First-principles data

We ran DFT (r2SCAN) on NaSi2N3 [Cmc21] and found that its average volume per atom is 11 Å³ per atom. In the lab, NaSi2N3 (Cmc21) shows a volume of 10.59 Å³/atom (293 K, diffraction).

We ran DFT (r2SCAN) on PtMoO5 [P21/c] and found that its average volume per atom is 11 Å³ per atom.

We ran DFT (r2SCAN) on NbSi4N7 [F-43m] and found that its average volume per atom is 11 Å³ per atom.

We ran r2SCAN+rVV10 on silicon diselenide [Cmce] and found that its average volume per atom is 26 Å³ per atom. Experimentally, SiSe2 (Ibam) has a volume of 28.25 Å³/atom (diffraction).

We ran DFT (r2SCAN) on Ag5PO4 [Pmn21] and found that its average volume per atom is 14 Å³ per atom.

When ScIrO4 [P21/c] is calculated with DFT (r2SCAN), the average volume per atom is 11 Å³ per atom.

When molybdenum oxydichloride [C2/m] is calculated with r2SCAN+rVV10, the average volume per atom is 19 Å³ per atom.

When strontium peroxide [Pa-3] is calculated with DFT (r2SCAN), the average volume per atom is 16 Å³ per atom. Measurements on SrO2 (I4/mmm) find a volume of 13.76 Å³/atom (diffraction).

When Zn2GaAlSb2Se2 [P21] is calculated with r2SCAN+rVV10, the average volume per atom is 26 Å³ per atom.

When K2BC3N3 [Fdd2] is calculated with DFT (r2SCAN), the average volume per atom is 18 Å³ per atom.

When Cu2Pd3Te4 [P4mm] is calculated with r2SCAN+rVV10, the average volume per atom is 22 Å³ per atom.

When MoCuGeP3 [P3m1] is calculated with r2SCAN+rVV10, the average volume per atom is 17 Å³ per atom.